Computed values

WC gives Li2SnGeAs2 in P1, triclinic a density of states N(E) averaged over approximately EF ± 0.2 eV of 0.279 states/eV per atom.
PET-OMAD-S (machine-learned potential) predicts that SrLaAg2Ga2 in P-3m1 (+2.4% uniaxial strain along [11-20]) has an E_strain of 3.101 meV per atom and a σ_uniaxial (tensile > 0) of 1.687 GPa.
DFT-HSE06 predicts that RuCuZnSn in F-43m (remark: doubtful: differences from other cells or methods may come from unequal k-meshes, smearings or other settings) has a lowest Γ-point phonon frequency excluding acoustic modes (imaginary reported as negative) of 117.0 cm⁻¹.
HLE17 predicts that MgAs2 in I4122, tetragonal has a computed bandgap of 1.5 eV.
EAM (force field) gives Ni4Au in R-3m, rhombohedral (at 6 GPa) (remark: without LO-TO splitting) a highest phonon wavenumber at q = 0 (without LO–TO splitting) of 311 cm⁻¹.
HSE12s+SOC gives Rh5Ir in P4/mmm, tetragonal a density of states N(E) averaged over approximately EF ± 0.2 eV of 0.833 states/eV per atom.
DFT-r2SCAN gives LaRhH6 in R-3m a bulk modulus of 71 GPa.
r2SCAN0 gives IrBiTe in Pca21, orthorhombic a computed bandgap of 1.5 eV.
rVV10 gives LaHCl2 in R3m a computed minimum direct energy gap of 4.112 eV.
DFT-PBEsol gives RbTlGeCl5Br in Imm2, orthorhombic a GH of 7.82 GPa, an E_Hill of 20.12 GPa, a maximum zone-centre vibrational frequency of the computational cell of 300.1 cm⁻¹, an alloy formation enthalpy from the I4mm parent compounds Rb2GeCl5Br and Tl2GeCl5Br of 1.408 meV per atom, a Poisson's ratio from the Hill-averaged bulk and shear moduli of 0.286 and a vL (polycrystal) of 2.472 km s⁻¹.
DFT-PBEsol predicts that K2PbGeBr6 in R3, rhombohedral (at 3 GPa) has a lowest Γ-point phonon frequency excluding acoustic modes (imaginary reported as negative) of 26.37 cm⁻¹, an ε∞ (isotropic average) of 5.377 and a n_avg (long-wavelength limit, mean over directions) of 2.319.
DFT-r2SCAN gives Ba2NCl in R-3m, rhombohedral a V/N of 28 Å³/atom.
r2SCAN0 gives Sr2AuP in Fm-3m, cubic a computed bandgap of 1.7 eV.
DFT-PBEsol gives MgHfF6 in R-3, rhombohedral a V/N of 16 Å³/atom.
DFT-HSE06 gives BaLaIr in P3m1, trigonal a density of states N(E) averaged over approximately EF ± 0.2 eV of 0.435 states/eV per atom, a Fermi-surface average of vF of 4.602 10⁵ m/s, a GH of 8.86 GPa, an E_Hill of 23.28 GPa, an elastic constant C11 of 55.44 GPa and an elastic constant C12 of 20.28 GPa.
DFT-PBEsol gives ordered Ba0.5Sr0.5Zn2 in P6/mmm, hexagonal (on the lattice of BaSrAu4) a density of states N(E) averaged over approximately EF ± 0.2 eV of 0.870 states/eV per atom, a direction-averaged ωp of 4.207 eV, a Drude plasma frequency for light polarized in the basal plane of 4.620 eV, a c-axis unscreened plasma energy of 3.227 eV, a product of resistivity and electron mean free path, averaged over directions of 14.03 10⁻¹⁶ Ω m² and a (ρλ)_ab of 12.07 10⁻¹⁶ Ω m².
DFT-r2SCAN gives CsBa2TaO5 in Immm a computed minimum direct energy gap of 3.749 eV.
vdW-DF-cx gives Nb4Se3S in P-6m2 (at 5 GPa) (remark: doubtful: the average over energy may be far from the value at the Fermi level itself, and can even change the other way) a density of states N(E) averaged over approximately EF ± 0.2 eV of 0.526 states/eV per atom.
r2SCAN+rVV10 gives Pt2CoNiCu2Al4 in Cm, monoclinic a computed bandgap of 0.0 eV.
DFT-PBEsol predicts that ordered AlP0.5As0.5 in P-4m2, tetragonal (+2.4% uniaxial strain along [001], other dimensions held) has a computed minimum direct energy gap of 1.410 eV.
DFT-r2SCAN predicts that Cu4O3 in I41/amd, tetragonal (remark: without LO-TO splitting) has a highest phonon wavenumber at q = 0 (without LO–TO splitting) of 673 cm⁻¹. Experimentally, Cu4O3 (I41/amd) has a highest zone-centre phonon of 651 cm⁻¹ (film, micro-Raman).
DFT-PBEsol gives Ag3TaTe4 in P-43m, cubic a formation enthalpy of -0.2 eV atom⁻¹.
DFT-PBEsol gives ZrV3N4 in I4/mmm a V/N of 9 Å³/atom.
DFT-r2SCAN gives AlGeP in P3m1, trigonal (on the lattice of AlSiP) a computed minimum direct energy gap of 1.609 eV.